{"formula": "trigonal ytterbium manganese antimonide (YbMn₂Sb₂)", "sg": "#164", "case": "-3% biaxial strain in the (0001) plane", "xc": "DFT-PBEsol", "remark": "doubtful", "density of states within about 0.2 eV of the Fermi level [states/eV per atom]": 0.418}
{"formula": "orthorhombic tantalum niobium tungsten carbide (TaNb₂WC₄)", "sg": "#25", "case": "+3% biaxial strain in the (001) plane", "xc": "DFT-PBEsol", "density of states within about 0.2 eV of the Fermi level [states/eV per atom]": 0.685, "energy relative to the unstrained cell [meV/atom]": 40.86, "mean in-plane stress, positive in tension [GPa]": 18.99}
{"formula": "L12 MgAg3", "sg": "Pm-3m", "case": "+1% biaxial strain in the (001) plane", "xc": "WC", "density of states within about 0.2 eV of the Fermi level [states/eV per atom]": 0.287, "mean Fermi velocity [10⁵ m/s]": 12.36}
{"formula": "hexagonal tungsten rhenium sulfide (WReS₄)", "sg": "#187", "case": "on the lattice of TiReS4", "xc": "DFT-r2SCAN", "density of states within about 0.2 eV of the Fermi level [states/eV per atom]": 0.454}
{"formula": "hexagonal palladium cobalt ruthenium germanide (PdCo₂RuGe₂)", "sg": "#187", "case": "at 20 GPa", "xc": "BLYP", "density of states within about 0.2 eV of the Fermi level [states/eV per atom]": 0.822, "largest spin moment on one atom [μB]": 0.001}
{"formula": "tetragonal sodium zinc germanide (NaZn₂Ge₂)", "sg": "#139", "case": "+2% uniaxial strain along [001]", "xc": "DFT-r2SCAN", "density of states within about 0.2 eV of the Fermi level [states/eV per atom]": 0.182, "energy relative to the unstrained cell [meV/atom]": 2.691, "uniaxial stress, positive in tension [GPa]": 2.514}
{"formula": "tetragonal copper tin oxide (CuSnO₂)", "sg": "#99", "case": "+3% uniaxial strain along [100]", "xc": "PBE+D3", "density of states within about 0.2 eV of the Fermi level [states/eV per atom]": 0.467, "mean Fermi velocity [10⁵ m/s]": 3.243}
{"formula": "Sn2Cd2SSe3", "sg": "Pm", "case": "at 2 GPa", "xc": "rev-vdW-DF2", "density of states within about 0.2 eV of the Fermi level [states/eV per atom]": 0.134}
{"formula": "monoclinic iridium palladium silicide (IrPd₃Si₄)", "sg": "#6", "case": "on the lattice of IrNi3Si4", "xc": "optB86b-vdW", "density of states within about 0.2 eV of the Fermi level [states/eV per atom]": 0.197}
{"formula": "TaMo", "sg": "R-3m", "case": "at 6 GPa", "xc": "DFT-PBE", "density of states within about 0.2 eV of the Fermi level [states/eV per atom]": 0.885, "mean Fermi velocity [10⁵ m/s]": 5.994}
{"formula": "C11b tungsten disilicide", "case": "-0.8% biaxial strain in the (001) plane", "xc": "DFT-PBE", "density of states within about 0.2 eV of the Fermi level [states/eV per atom]": 0.092, "energy relative to the unstrained cell [meV/atom]": 2.824, "mean in-plane stress, positive in tension [GPa]": -4.156}
{"formula": "orthorhombic platinum nickel germanide (PtNiGe₂)", "sg": "#26", "xc": "DFT (LDA)", "density of states within about 0.2 eV of the Fermi level [states/eV per atom]": 0.285}
{"formula": "body-centered cubic molybdenum", "xc": "DFT (LDA)", "density of states within about 0.2 eV of the Fermi level [states/eV per atom]": 0.622, "mean Fermi velocity [10⁵ m/s]": 8.175, "shear modulus (Hill average) [GPa]": 131.2, "Young's modulus (Hill average) [GPa]": 342.7, "elastic constant C11 [GPa]": 516.6, "elastic constant C12 [GPa]": 183.4, "experiment": "shear modulus 125.6 GPa (bcc, polycrystal, 298 K), Young's modulus 317 GPa (bcc, 293 K), C11 460 GPa (bcc, single crystal, 298 K), C12 163 GPa (body-centered cubic, quoted earlier experiment)"}
{"formula": "tetragonal NbSiAs", "sg": "#129", "xc": "DFT-PBE", "density of states within about 0.2 eV of the Fermi level [states/eV per atom]": 0.209}
{"formula": "tetragonal nickel cobalt silicide (NiCoSi₂)", "sg": "#123", "case": "on the lattice of RuCoSi2", "xc": "LDA (VWN)", "density of states within about 0.2 eV of the Fermi level [states/eV per atom]": 0.617, "mean Fermi velocity [10⁵ m/s]": 3.958}
{"formula": "tetragonal intermetallic PdCu₂AuSn₂", "sg": "#107", "xc": "LAK", "density of states within about 0.2 eV of the Fermi level [states/eV per atom]": 0.305}
{"formula": "hexagonal WAsI", "sg": "#187", "xc": "LDA (VWN)", "density of states within about 0.2 eV of the Fermi level [states/eV per atom]": 0.847}
{"formula": "ZrHfPd2Si4", "sg": "Pm", "xc": "DFT-PBEsol", "density of states within about 0.2 eV of the Fermi level [states/eV per atom]": 0.372}
{"formula": "CoAl2", "sg": "Cmcm", "xc": "LAK", "density of states within about 0.2 eV of the Fermi level [states/eV per atom]": 0.402}
{"formula": "orthorhombic Fe₂LaAsN", "sg": "#63", "case": "+2% biaxial strain in the (100) plane", "xc": "DFT (LDA)", "density of states within about 0.2 eV of the Fermi level [states/eV per atom]": 0.609}
{"formula": "FeB4", "sg": "Pnnm", "case": "+1.5% biaxial strain in the (010) plane", "xc": "DFT-PBEsol", "density of states within about 0.2 eV of the Fermi level [states/eV per atom]": 0.316, "energy relative to the unstrained cell [meV/atom]": 5.394, "mean in-plane stress, positive in tension [GPa]": 8.097}
{"formula": "Ru2IrNi", "sg": "P3m1", "xc": "DFT-PBEsol", "density of states within about 0.2 eV of the Fermi level [states/eV per atom]": 1.042}
{"formula": "tetragonal intermetallic Fe₂AuGa", "sg": "#123", "xc": "revPBE", "density of states within about 0.2 eV of the Fermi level [states/eV per atom]": 0.764, "mean Fermi velocity [10⁵ m/s]": 2.838, "spin polarisation near the Fermi level [%]": -51.96, "largest spin moment on one atom [μB]": 2.603}
{"formula": "TiCu", "sg": "R-3m", "xc": "WC", "density of states within about 0.2 eV of the Fermi level [states/eV per atom]": 1.230}